First-principles data

trigonal SnTiSe2Te2 (P3m1, trigonal); DFT (LDA) (remark: doubtful: it relaxed to a cell whose proportions differ from the given one's by over 8%); enthalpy of formation -0.43 eV/atom
orthorhombic BFN (Amm2, orthorhombic); DFT-PBE; unit-cell parameter a 8.474 Å; b 5.719 Å; length of lattice vector c 5.723 Å; D_calc 6.219 g cm⁻³; average nearest-neighbor distance 2.145 Å; shortest bond length from Fe to its first coordination sphere 2.018 Å
trigonal ScInAlN3 (P3m1, trigonal); PBE0; calculated minimum direct energy gap 4.247 eV
Ga2NAs (R3m); DFT-PBEsol; D_calc 5.697 g cm⁻³; average nearest-neighbor distance 2.112 Å; unit-cell parameter a 3.586 Å; length of lattice vector c 35.86 Å; mean N-site bond distance (CN = 4) 2.088 Å
trigonal CdHgZn2S4 (P3m1, trigonal); DFT-r2SCAN; enthalpy of formation -0.72 eV/atom
Li6NiCl8 (Fm-3m); DFT-PBE; enthalpy of formation -1.62 eV/atom
NbWAl6 (P4/mmm), at 16 GPa; DFT-r2SCAN (remark: without LO-TO splitting); highest-frequency Γ mode without LO–TO splitting 436 cm^-1
Nb2Mo2S5Se3, 2D sheet; DFT-PBE; enthalpy of formation -0.88 eV/atom
trigonal InAl2 (P-3m1, trigonal); DFT-PBE; lowest q = 0 optical phonon frequency ν_opt (minus sign if imaginary) 37.60 cm^-1
hexagonal MgMn6Sn6 (P6/mmm, hexagonal), in the ferromagnetic phase; DFT-PBEsol; total magnetic moment per atom 1.09 μ_B/atom
tetragonal ZrMn4Al8 (I4/mmm, tetragonal); DFT-PBEsol; atomic volume 13.9 Å3/atom
rhombohedral YScAl2As4 (R-3m, rhombohedral); PET-OMAD-S (machine-learned potential); arithmetic mean of the Voigt and Reuss shear moduli 44.06 GPa; Young's modulus (Voigt–Reuss–Hill average) 112.8 GPa; C11 147.9 GPa; C12 55.76 GPa; C13 55.97 GPa; C33 140.1 GPa
rhombohedral ordered CdS0.2Se0.8 (R3m, rhombohedral), (001) biaxial strain, ε = +1%; DFT-HSE06; calculated minimum direct energy gap 1.600 eV
InGaAl2As3Sb (P21), at 4.5 GPa; DFT-PBEsol; atomic volume 23.9 Å3/atom
tetragonal ordered Cd0.2Zn0.8Se (I-4m2, tetragonal), sheared by +1.5% between the [110] and [001] axes; Stillinger-Weber (force field); energy relative to the unstrained structure 0.503 meV per atom; τ_shear 0.441 GPa
orthorhombic aluminium tantalate (Cmmm, orthorhombic); WC; conduction-band effective mass 0.83 m0
triclinic CsSb2Se4 (P-1, triclinic); PBE+D3(BJ); atomic volume 30.5 Å3/atom
monoclinic ordered Ga0.5Al0.5N (Pm, monoclinic), (100) biaxial strain, ε = +0.75%; DFT-PBEsol; maximum first-shell bond length around gallium 2.121 Å; strain component in the direction normal to (100) -0.341 %
rhombohedral V4MoN5 (R-3m, rhombohedral); MACE-MPA-0 (machine-learned potential); C44 101.9 GPa; Poisson's ratio (Voigt–Reuss–Hill average) 0.361
Ti3CN2 (P-3m1), +1.5% biaxial strain in the (11-20) plane, other dimensions held; DFT-PBE (remark: doubtful: the k-mesh, or the interpolation on it, may be too coarse); DOS near EF (about ±0.2 eV) 0.406 states/eV per atom
tetragonal ordered Sn0.25Si0.75 (P-4m2, tetragonal); DFT-PBE; arithmetic mean of the Voigt and Reuss shear moduli 46.79 GPa; Young's modulus (Voigt–Reuss–Hill average) 114.8 GPa; C11 139.6 GPa; C12 23.80 GPa; C13 46.36 GPa
rhombohedral MgZnNBr (R3m, rhombohedral), at p = 0.5 GPa; r²SCAN+D3(BJ); volume strain εV -0.632 %
orthorhombic In4Al2Sb3As3 (Pmm2, orthorhombic); PBE+D3; enthalpy of formation -0.20 eV/atom
rutile germanium oxide (P4_2/mnm, tetragonal), +1% uniaxial strain parallel to [001]; DFT-PBEsol; atomic volume 9.4 Å3/atom; vs measured: unstrained GeO2 (P42/mnm): volume = 9.21 Å³/atom (diffraction)